DFT results

Compound & Symmetry & Functional & Result & lab value \\
\hline
AsInS₄ & I4̄ & Boltzmann equation in r2SCAN+rVV10 & share of the lattice thermal conductivity that is tunnelling between modes at 300 K by the Boltzmann equation in r2SCAN 2.01 %; ratio of the best direction's lattice thermal conductivity to the worst's at 300 K by the Boltzmann equation in r2SCAN 1.54; lattice thermal conductivity in its worst direction at 300 K by the Boltzmann equation in r2SCAN 2.19 W/(m K); mean width of the phonons, as a share of their frequency, at 300 K by the Boltzmann equation in r2SCAN 1.25 %; mean lattice thermal conductivity at 300 K by the Boltzmann equation in r2SCAN 2.58 W/(m K); mean lattice thermal conductivity in r2SCAN with dispersion forces at 300 K in grains of 20 nm 1.04 W/(m K) & - \\
arsenopyrite-type RuSbTe & - & Boltzmann equation in r2SCAN & share of the lattice thermal conductivity that is tunnelling between modes at 300 K by the Boltzmann equation in r2SCAN 0.60 %; ratio of the best direction's lattice thermal conductivity to the worst's at 300 K by the Boltzmann equation in r2SCAN 1.15; lattice thermal conductivity in its worst direction at 300 K by the Boltzmann equation in r2SCAN 16.41 W/(m K); mean width of the phonons, as a share of their frequency, at 300 K by the Boltzmann equation in r2SCAN 0.24 %; mean lattice thermal conductivity in r2SCAN at 300 K 17.83 W/(m K) & - \\
TlSe-type InTe₂Tl & - & Boltzmann equation in r2SCAN+rVV10 & share of the lattice thermal conductivity that is tunnelling between modes at 300 K by the Boltzmann equation in r2SCAN 11.00 %; ratio of the best direction's lattice thermal conductivity to the worst's at 300 K by the Boltzmann equation in r2SCAN 3.22; lattice thermal conductivity in its worst direction at 300 K by the Boltzmann equation in r2SCAN 0.31 W/(m K); mean width of the phonons, as a share of their frequency, at 300 K by the Boltzmann equation in r2SCAN 5.90 %; mean lattice thermal conductivity at 300 K by the Boltzmann equation in r2SCAN 0.54 W/(m K) & thermal conductivity 0.5 W/(m K) (295 K) \\
ordered GaSb₀.₇₅P₀.₂₅ & I4̄2m & Boltzmann equation in r2SCAN+rVV10 & share of the lattice thermal conductivity that is tunnelling between modes at 300 K by the Boltzmann equation in r2SCAN 0.00 %; ratio of the best direction's lattice thermal conductivity to the worst's at 300 K by the Boltzmann equation in r2SCAN 1.19; lattice thermal conductivity in its worst direction at 300 K by the Boltzmann equation in r2SCAN 17.64 W/(m K); mean width of the phonons, as a share of their frequency, at 300 K by the Boltzmann equation in r2SCAN 0.40 %; mean lattice thermal conductivity in r2SCAN with dispersion forces at 300 K 19.9 W/(m K) & - \\
ordered Ba₀.₅Ca₀.₅O & Pnma & Boltzmann equation in r2SCAN & share of the lattice thermal conductivity that is tunnelling between modes at 300 K by the Boltzmann equation in r2SCAN 9.68 %; ratio of the best direction's lattice thermal conductivity to the worst's at 300 K by the Boltzmann equation in r2SCAN 1.51; lattice thermal conductivity in r2SCAN at 300 K in the worst direction 3.09 W/(m K); mean width of the phonons, as a share of their frequency, at 300 K by the Boltzmann equation in r2SCAN 2.85 %; mean lattice thermal conductivity at 300 K by the Boltzmann equation in r2SCAN 3.69 W/(m K) & - \\
Ga₂SnTe & I4̄2d & Boltzmann equation in r2SCAN+rVV10 & share of the lattice thermal conductivity that is tunnelling between modes at 300 K by the Boltzmann equation in r2SCAN 1.65 %; ratio of the best direction's lattice thermal conductivity to the worst's at 300 K by the Boltzmann equation in r2SCAN 1.15; lattice thermal conductivity in its worst direction at 300 K by the Boltzmann equation in r2SCAN 8.45 W/(m K); mean width of the phonons, as a share of their frequency, at 300 K by the Boltzmann equation in r2SCAN 1.20 %; mean lattice thermal conductivity in r2SCAN with dispersion forces at 300 K 9.31 W/(m K) & - \\
TlAlF4 & C2/c & Boltzmann equation in r2SCAN & share of the lattice thermal conductivity that is tunnelling between modes at 300 K by the Boltzmann equation in r2SCAN 18.57 %; ratio of the lattice thermal conductivity in r2SCAN at 300 K in the best direction to that in the worst 6.1; lattice thermal conductivity in r2SCAN at 300 K in the worst direction 0.57 W/(m K); mean width of the phonons, as a share of their frequency, in r2SCAN at 300 K 7.3 %; mean lattice thermal conductivity at 300 K by the Boltzmann equation in r2SCAN 2.44 W/(m K) & - \\
Ca₅In₂Sb₆ & Pbam & Boltzmann equation in r2SCAN+rVV10 & share of the lattice thermal conductivity that is tunnelling between modes at 300 K by the Boltzmann equation in r2SCAN 11.80 %; ratio of the best direction's lattice thermal conductivity to the worst's at 300 K by the Boltzmann equation in r2SCAN 1.83; lattice thermal conductivity in its worst direction at 300 K by the Boltzmann equation in r2SCAN 1.11 W/(m K); mean width of the phonons, as a share of their frequency, at 300 K by the Boltzmann equation in r2SCAN 2.05 %; mean lattice thermal conductivity in r2SCAN with dispersion forces at 300 K 1.42 W/(m K) & thermal conductivity 1.4 W/(m K) (300 K) \\